Within PBEsol, ordered Mg0.5Cd0.5Y3Al2 (space group P4/mmm) (m/n superlattice, m = 1, n = 1) is found to have an elastic stiffness constant C33 of 75.56 GPa, an elastic stiffness constant C44 of 63.64 GPa, a Poisson's ratio νH in the Hill approximation of 0.274, an aggregate compressional wave velocity VP of 4.831 km/s, a transverse wave speed cT in a polycrystalline solid of 2.697 km/s and a Debye temperature from elastic wave velocities of 311.4 K.
Within r2SCAN, MoPt2 (space group I4/mmm) is found to have an elastic stiffness constant C33 of 422.7 GPa, an elastic stiffness constant C44 of 109.3 GPa, a Poisson's ratio νH in the Hill approximation of 0.310, an aggregate compressional wave velocity VP of 4.925 km/s, a transverse wave speed cT in a polycrystalline solid of 2.586 km/s and a Debye temperature from elastic wave velocities of 347.5 K.
Within HSE06+D3(BJ), 3R-NbS2 (space group R3m) is found to have an elastic stiffness constant C33 of 74.03 GPa, an elastic stiffness constant C44 of 18.24 GPa and a Poisson's ratio νH in the Hill approximation of 0.243.
Within PBEsol, Ti3MoCu2 (space group P4/mmm) is found to have an elastic stiffness constant C33 of 174.3 GPa, an elastic stiffness constant C44 of 50.56 GPa, a Poisson's ratio νH in the Hill approximation of 0.367, an aggregate compressional wave velocity VP of 5.481 km/s, a transverse wave speed cT in a polycrystalline solid of 2.511 km/s and a Debye temperature from elastic wave velocities of 345.8 K.
BaCa2Mg (space group P4mm) was studied in PBEsol, where its elastic stiffness constant C33 equals 17.85 GPa, its elastic stiffness constant C44 equals 16.65 GPa, its Poisson's ratio νH in the Hill approximation equals 0.285, its aggregate compressional wave velocity VP equals 3.356 km/s, its transverse wave speed cT in a polycrystalline solid equals 1.841 km/s and its Debye temperature from elastic wave velocities equals 179.0 K.
HfNbSeSTe2 (space group P3m1) (m/n superlattice, m = 2, n = 2) was studied in rVV10, where its elastic stiffness constant C33 equals 46.30 GPa, its elastic stiffness constant C44 equals 12.60 GPa and its Poisson's ratio νH in the Hill approximation equals 0.241.
Within PBEsol, NbMo2Al (space group P4/mmm) is found to have an elastic stiffness constant C33 of 251.7 GPa, an elastic stiffness constant C44 of 120.0 GPa, an ω_max(Γ) of the simulation cell of 341.1 cm-1, a Poisson's ratio νH in the Hill approximation of 0.343, an aggregate compressional wave velocity VP of 6.076 km/s and a transverse wave speed cT in a polycrystalline solid of 2.970 km/s.
Within r2SCAN, ZrTiSi (space group P4/nmm) (m/n superlattice, m = 1, n = 1) is found to have an elastic stiffness constant C33 of 287.1 GPa, an elastic stiffness constant C44 of 60.78 GPa and a Poisson's ratio νH in the Hill approximation of 0.324.
Experiment gives TiAl (γ, P4/mmm) a Poisson's ratio of 0.238. γ-titanium monoaluminide (space group P4/mmm) was studied in BEEF-vdW, where its elastic stiffness constant C33 equals 170.2 GPa, its elastic stiffness constant C44 equals 115.0 GPa, its Poisson's ratio νH in the Hill approximation equals 0.247, its aggregate compressional wave velocity VP equals 7.375 km/s, its transverse wave speed cT in a polycrystalline solid equals 4.276 km/s and its Debye temperature from elastic wave velocities equals 558.8 K.
Within LDA, InB2 (space group P6/mmm) is found to have an elastic stiffness constant C33 of 116.5 GPa, an elastic stiffness constant C44 of 22.86 GPa, a Poisson's ratio νH in the Hill approximation of 0.306, an aggregate compressional wave velocity VP of 5.549 km/s, a transverse wave speed cT in a polycrystalline solid of 2.935 km/s and a Debye temperature from elastic wave velocities of 434.7 K.
YGaSi2 (space group P4/mmm) was studied in PBEsol, where its elastic stiffness constant C33 equals 124.6 GPa, its elastic stiffness constant C44 equals 52.92 GPa, its ω_max(Γ) of the simulation cell equals 291.2 cm-1, its Poisson's ratio νH in the Hill approximation equals 0.288, its aggregate compressional wave velocity VP equals 5.374 km/s and its transverse wave speed cT in a polycrystalline solid equals 2.933 km/s.
Within r2SCAN, LaCoGa2Bi (space group P4/mmm) is found to have an elastic stiffness constant C33 of 118.5 GPa, an elastic stiffness constant C44 of 21.18 GPa, a Poisson's ratio νH in the Hill approximation of 0.316, an aggregate compressional wave velocity VP of 3.749 km/s, a transverse wave speed cT in a polycrystalline solid of 1.944 km/s and a Debye temperature from elastic wave velocities of 229.0 K.
Within rVV10, Y2H2ClI3 (space group P3m1) is found to have an elastic stiffness constant C33 of 36.00 GPa, an elastic stiffness constant C44 of 7.51 GPa and a Poisson's ratio νH in the Hill approximation of 0.263.
When ZrB2 (P6/mmm) is measured, the C33 is 436 GPa (hexagonal), the C44 is 247.5 GPa (single crystal, 300 K), the Poisson's ratio is 0.11 (polycrystal) and the Debye temperature is 585 K (calorimetric, low temperature, acoustic modes only convention, low-temperature heat capacity). AlB2-type zirconium boride was studied in LDA, where its elastic stiffness constant C33 equals 487.6 GPa, its elastic stiffness constant C44 equals 276.6 GPa, its Poisson's ratio νH in the Hill approximation equals 0.136, its aggregate compressional wave velocity VP equals 9.774 km/s, its transverse wave speed cT in a polycrystalline solid equals 6.344 km/s and its Debye temperature from elastic wave velocities equals 964.9 K.
Within r2SCAN, CsZnAs (space group P63/mmc) is found to have an elastic stiffness constant C33 of 56.51 GPa, an elastic stiffness constant C44 of 14.97 GPa, a Poisson's ratio νH in the Hill approximation of 0.221, an aggregate compressional wave velocity VP of 3.628 km/s, a transverse wave speed cT in a polycrystalline solid of 2.172 km/s and a Debye temperature from elastic wave velocities of 228.6 K.
Within HSE06, LaCoIn2Bi (space group P4/mmm) is found to have an elastic stiffness constant C33 of 114.3 GPa, an elastic stiffness constant C44 of 22.96 GPa, a Poisson's ratio νH in the Hill approximation of 0.328, an aggregate compressional wave velocity VP of 3.503 km/s, a transverse wave speed cT in a polycrystalline solid of 1.773 km/s and a Debye temperature from elastic wave velocities of 201.1 K.